Calculated properties

| Crystal | Space group | System | Theory | Computed band gap [eV] | experiment |
|---|---|---|---|---|---|
| TaNbO5 | Cm | - | GW (G0W0@PBE) | 3.8 | - |
| Mn2PCl | P-6m2, no. 187 | with the lattice vectors of Mn2AsCl | PBE+rVV10L | 0.8 | - |
| GaY3N4 | P-43m, no. 215 | - | PBE | 0.4 | - |
| WMoTe4 | Cm, no. 8 | at a pressure of 3 GPa | GLLB-SC | 0.8 | - |
| HfZrV2S8 | P2/m, no. 10 | +6.75% shear, axes [010] and [100] | TPSS | 0.0 | - |
| zinc-blende AlP | - | uniaxial strain ε = +1.2% along [110] | HSE06@PBE | 2.3 | unstrained AlP (zincblende, F-43m): band gap = 2.45 eV (298 K, indirect) |
| ZnSiN2 | R3m | at 9 GPa | GW (G0W0@PBE) | 2.2 | - |
| InSe | - | 2D slab, uniaxial strain of +4% parallel to the shortest primitive vector | PBE | 1.3 | - |
| TiNb2Mo3N6 | P3m1, no. 156 | - | WC | 0.0 | - |
| Zr2TaNb2N5 | R3m, no. 160 | under biaxial strain of -1.5% in the (0001) plane | PBEsol | 0.0 | - |
| PtCu | P3m1 | +2.25% biaxial strain in the (0001) plane | RPBE | 0.0 | - |
| EuBi3 | P4/mmm, no. 123 | - | AM05+U | 0.0 | - |
| α-GeTe | - | - | GW (G0W0@PBEsol) | 0.5 | optical gap = 0.5 eV |
| TaW2Co2 | I4/mmm, no. 139 | - | PBE | 0.0 | - |
| CdIn2GeO4 | P-3m1 | on the lattice of CdIn2SnO4 | PBE+D3(BJ) | 0.0 | - |
| InAlO3 | - | sheet, on the lattice of GaAlO3 | GLLB-SC | 2.4 | - |
| SiGeO4 | Cmmm, no. 65 | uniaxial strain ε = +3% along [001] | HSE06@PBE | 4.3 | - |
| BaPbZrHfO6 | Pmm2, no. 25 | - | r²SCAN | 3.8 | - |
| InS | - | sheet | HSE06@PBE | 2.4 | - |
| half-Heusler YPtBi | - | under biaxial strain of -1.5% in the (111) plane | PBE | 0.0 | - |
| GaAlN2 | Cm, no. 8 | under biaxial strain of -2% in the (010) plane | HSE06@PBE | 4.2 | - |
| Sc3Ta3Al2N2 | Amm2, no. 38 | uniaxial strain ε = +3% along [100] | PBEsol | 0.0 | - |
| Co3GaN | Pm-3m, no. 221 | with the lattice vectors of Cr3GaN | WC | 0.0 | - |
| Al2BP3 | C2221, no. 20 | chemically ordered, C2221 | HSE06 | 1.7 | - |
| RuCo3NiSi10 | Cm, no. 8 | uniaxial strain ε = +2% along [010] | r²SCAN | 0.0 | - |
| CuGaO2 | Pna21, no. 33 | (100) in-plane biaxial strain of -1.5%, no out-of-plane cell relaxation | HSE06 | 1.3 | unstrained CuGaO2 (Pna21): band gap = 1.47 eV (powder, diffuse reflectance absorption edge) |
| Ag2TaNbO6 | R3, no. 146 | - | HSE06@PBE | 4.0 | - |
| Y2BAlN4 | Pmm2, no. 25 | - | PBE | 0.0 | - |
| HfSSe | P2/m, no. 10 | under biaxial strain of +1.5% in the (100) plane | B3LYP | 1.8 | - |
| Pb2ScNbO6 | P4/mmm, no. 123 | with the lattice vectors of Ba2ScNbO6 | PBEsol | 1.5 | unstrained Pb2ScNbO6 (alloy, Pm-3m): band gap = 3.2 eV (optical absorption edge) |
| rock-salt CdS | Fm-3m | - | GW (G0W0@PBE) | 0.9 | CdS (P63mc): band gap = 2.53 eV (298 K) |
| Zr3Ti3C2N4 | Cm | +3% uniaxial strain along [010], other dimensions held | r2SCAN+rVV10 | 0.0 | - |